Simulation summary

Q: What does LDA give for rhombohedral NaIBr2 (R-3m)?
A: The lowest optical phonon frequency at Γ (imaginary shown as negative) is 61.71 cm^-1.

Measurements on unstrained AgInTe2 (I-42d) find a volume of 33.02 Å³/atom (diffraction).
Q: What does PBEsol give for tetragonal silver indium telluride (AgInTe2) (I-42m) (ε_biax = +1% in the (110) plane)?
A: The volume per atom is 33.5 Å³/atom.